Calculated properties

Q: What does PBE give for Gd3PSe3 in R3c?
A: The E_f is -1.80 eV atom⁻¹.

Task: estimate the r²SCAN+rVV10 result for RuTiSrNaO6 in C2/m.
Answer: E_f -2.48 eV atom⁻¹

Q: What does r2SCAN give for copper(II) metaarsenite (CuAs2O4) in P42/mbc?
A: The E_f is -1.13 eV atom⁻¹.

Q: What does r²SCAN+rVV10 give for CsCoP in P4/nmm?
A: The E_f is -0.49 eV atom⁻¹.

Task: estimate the r2SCAN result for NiCe2N3 in Immm.
Answer: E_f -1.31 eV atom⁻¹

Task: estimate the r²SCAN+rVV10 result for nickel iodide (NiI2) in Pnma.
Answer: E_f -0.30 eV atom⁻¹
In the lab, NiI2 (R-3m) shows a formation enthalpy of -22.4 kcal/mol (298 K).

Q: What does r2SCAN give for spinel MgSc2Se4 in Fd-3m?
A: The E_f is -1.83 eV atom⁻¹.

Q: What does r2SCAN give for UK3O2F5 in I41/a?
A: The E_f is -3.31 eV atom⁻¹.

Task: estimate the r²SCAN+rVV10 result for Rb2NaNiCl6 in Fm-3m.
Answer: E_f -1.71 eV atom⁻¹

Q: What does r2SCAN give for Pt5Sc2NpLu2 in Cmcm?
A: The E_f is -1.27 eV atom⁻¹.

Q: What does r2SCAN give for InFe2Se2 in C2/m?
A: The E_f is -0.25 eV atom⁻¹.

Task: estimate the r2SCAN result for cubic lanthanum trihydride.
Answer: E_f -0.68 eV atom⁻¹

Task: estimate the r2SCAN result for La2SnSe4 in I-42d.
Answer: E_f -1.76 eV atom⁻¹

Q: What does r²SCAN+rVV10 give for Bi2O2Se in Pnma?
A: The E_f is -1.02 eV atom⁻¹.
In experiments on Bi2O2Se (I4/mmm), the formation enthalpy is -438 kJ/mol, or -0.907 eV per atom (give or take 0.035, at 298 K, from decomposition pressures).

Task: estimate the PBE result for V8AlSn in R-3m.
Answer: E_f -0.06 eV atom⁻¹

Task: estimate the r2SCAN result for CuH2F4 in P21/c.
Answer: E_f -1.70 eV atom⁻¹